How well do first-principles methods describe C2H3KN4O4 (P21/c)?

Volume
- calculated, r2SCAN+rVV10: 10.6 Å³/atom
- lab: 11.22 Å³/atom (296 K, diffraction)